Computed values

formula & space group & method & mean atomic volume [Å3/atom] & experiment \\
\hline
monoclinic AgCdO2 & C2/m, no. 12 & DFT (r2SCAN) & 13.0 & - \\
monoclinic C10H8F6N8O & Cc, no. 9 & r²SCAN+rVV10 & 9.9 & - \\
monoclinic Cs3RbAg2As2 & Pm, no. 6 & r²SCAN+rVV10 & 34.8 & - \\
VMn2Rh3 & Pmmm & DFT (r2SCAN) & 13.7 & - \\
monoclinic K4(O2)Br3 & C2/c, no. 15 & r²SCAN+rVV10 & 29.5 & - \\
monoclinic Ni3CoSe8 & C2/m, no. 12 & r²SCAN+rVV10 & 18.1 & - \\
tetragonal Li2TlTaS4 & I-42m, no. 121 & DFT (r2SCAN) & 23.9 & - \\
Rb2Pu3O8(TeO3)2 & P-1 & DFT (r2SCAN) & 17.9 & - \\
tetragonal Ta4AlSi & I422, no. 97 & DFT (r2SCAN) & 16.5 & - \\
Mg2Zn3Al & R-3m & DFT (r2SCAN) & 16.6 & - \\
beta-cesium monoantimonide & - & r²SCAN+rVV10 & 45.4 & volume 45.71 Å³/atom (diffraction) \\
PdAg3 & Pmmn & DFT (r2SCAN) & 16.6 & - \\